First-principles data

Compound	Space group	System	Functional	Remark	Result	measured
C1 Nb1 S1 Ta1	Imm2	-	AM05	-	E_f -0.7 eV/atom	-
Cs1 Lu1 Se2	R-3m	-	r²SCAN	-	electron effective mass 0.44 m₀	-
CsCaYTe3	Cmcm	-	MACE-MPA-0 (machine-learned potential)	-	incompressibility 16 GPa	-
hexagonal close-packed zirconium	-	-	GGA-PBE	-	DOS near E_F (about ±0.4 eV) 1.125 states/eV per atom; isotropically averaged Drude plasma energy 3.941 eV; basal-plane Drude plasma energy ħω_p 3.775 eV; unscreened plasma frequency along c 4.254 eV; bulk resistivity × MFP, directional mean 13.70 10⁻¹⁶ Ω m²; basal-plane ρλ 16.29 10⁻¹⁶ Ω m²	-
ordered TaNbCTe0.5S0.5	Pmm2	(1,1) superlattice	GGA-PBE	-	D_calc 10.13 g/cm^3; mean nearest-neighbour distance 2.396 Å; cell parameter a 3.108 Å; lattice parameter b 3.237 Å; unit cell dimension c 11.92 Å; average distance from Te to its 6 nearest neighbors 2.830 Å	-
ordered K0.5Na0.5HO	Pm	-	HSE06@PBE	-	computed bandgap energy 4.7 eV	-
Ge1 Ni1 Pd1 Si1	Pm	-	MACE-MPA-0 (machine-learned potential)	-	cell volume per atom 14 Å3/atom	-
Se4 Sn1 Ti1	P2221	(2,2) superlattice	PBE0	-	computed bandgap energy 2.3 eV	-
cobalt dichloride (CoCl2)	-	two-dimensional crystal	rev-vdW-DF2	-	E_f -0.6 eV/atom	-
tantalum(IV) sulfide (TaS2)	-	two-dimensional crystal	PBE+D3(BJ)	-	WF 5.9 eV	-
SiS2-type beryllium dibromide	-	-	PET-OMat-S+D3(BJ) (machine-learned potential)	-	cell volume per atom 26 Å3/atom	volume 26.77 Å³/atom (diffraction)
ordered LaAl0.5Ga0.5O3	P4/mmm	(1,1) superlattice	SevenNet-l3i5 (machine-learned potential)	-	cell volume per atom 12 Å3/atom	-
ordered Hg0.5Zn0.5Te0.5Se0.5	R3m	-	GGA-PBEsol	-	D_calc 6.921 g/cm^3; mean nearest-neighbour distance 2.593 Å; cell parameter a 4.291 Å; unit cell dimension c 21.33 Å; average distance from Te to its 4 nearest neighbors 2.725 Å	-
ordered Sc0.5In0.5N	P3m1	(1,1) superlattice	GGA-PBEsol	-	average high-frequency dielectric constant 6.932; n_avg (long-wavelength limit, mean over directions) 2.633	-
WMoSe2Te2	P3m1	-	rev-vdW-DF2	-	cell volume per atom 23 Å3/atom	-
ordered Ba0.5Sr0.5TiO3	Fm-3m	(1,1) superlattice	GGA-PBE	-	D_calc 5.468 g/cm^3; mean nearest-neighbour distance 2.157 Å; cell parameter a 7.970 Å; average distance from Ba to its 12 nearest neighbors 2.818 Å; average distance from Sr to its 12 nearest neighbors 2.818 Å	-
Mo1 Nb1 Se4	P-6m2	-	PBE+D2	doubtful: it includes the strain energy of another functional's geometry	E_f -0.7 eV/atom	-
MoSeTe	-	sheet, two layers, turned 180°, Te over Mo	LDA	doubtful	ionization potential 5.5 eV	-
As1 Ga3 P1 Sb1	Pm	(2,2) superlattice	PET-OMat-S (machine-learned potential)	-	cell volume per atom 25 Å3/atom	-
ordered WS1.5Se0.5	P3m1	-	GGA-PBEsol	-	computed bandgap energy 0.8 eV	-
Bi2 Ge1 Te4	-	two-dimensional crystal	rev-vdW-DF2	doubtful	ionization potential 4.8 eV	-
gallium orthophosphate (GaPO4)	I-4	-	SevenNet-0+D3(BJ) (machine-learned potential)	-	cell volume per atom 15 Å3/atom	GaPO4 (P3121): volume 12.60 Å³/atom (173 K, diffraction)
Al1 As3 Ga1 In1	Pm	(1,1) superlattice	revPBE	-	hole effective mass (harmonic mean over directions) 0.099 m₀	-
Bi1 Sb1 Te3	-	two-dimensional crystal	HSE06@PBE	-	computed lowest direct band-gap energy E_dir 1.417 eV	-
Mo1 S1 Te1	R3m	-	LDA	-	cell volume per atom 20 Å3/atom	-
ordered Zr0.5Ti0.5TaSi1.5Ge0.5	Pm	(1,1) superlattice	GGA-PBE	-	DOS near E_F (about ±0.4 eV) 0.551 states/eV per atom	-
Mo2S2TeSe	R3m	2 + 2 superlattice	PET-OMat-S+D3(BJ) (machine-learned potential)	-	cell volume per atom 19 Å3/atom	-
ordered In0.5Ga0.25Al0.25Sb	P-4m2	-	MS2	doubtful: it includes the strain energy of another functional's geometry	E_f -0.1 eV/atom	-
Al1 Bi1 In1 P1	P3m1	-	MACE-MPA-0 (machine-learned potential)	-	elastic stiffness coefficient c11 45.83 GPa; elastic stiffness coefficient c12 40.38 GPa; elastic stiffness coefficient c13 47.31 GPa; elastic stiffness coefficient c33 75.21 GPa; elastic stiffness coefficient c44 6.66 GPa; highest zone-center phonon frequency of the computed cell 346.8 cm^-1	-
Ti2MoWCN	Pmm2	2 + 2 superlattice	PET-OMAD-S (machine-learned potential)	-	Hill shear modulus 90.17 GPa; Hill Young's modulus E_H 236.5 GPa; Hill-averaged Poisson ratio 0.311; longitudinal acoustic velocity (polycrystalline average) 6.011 km s⁻¹; isotropic aggregate V_S 3.145 km s⁻¹; θ_D^el 455.1 K	-
indium(II) telluride (InTe)	-	two-dimensional crystal, 2L, parallel, top-layer Te over bottom-layer In	r²SCAN+rVV10	-	conduction band minimum below the vacuum level 4.0 eV	-
gallium(II) selenide (GaSe)	-	two-dimensional crystal, two monolayers stacked with a 180° twist, selenium over hollow sites	GGA-PBE	-	computed bandgap energy 1.5 eV	-